Simulation summary

crystal; symmetry; method; a [Å]; unit cell dimension b [Å]; lattice parameter c [Å]; mass density [g cm⁻³]; mean nearest-neighbour distance [Å]; conventional unit-cell parameter β [degrees]; measured
Ba2V3O9; #4; r2SCAN meta-GGA; 8.315; 5.897; 9.350; 4.547; 1.835; 114.4; a = 8.117, b = 5.97, c = 9.29 Å (single crystal, single-crystal diffraction, on the paper's own axes)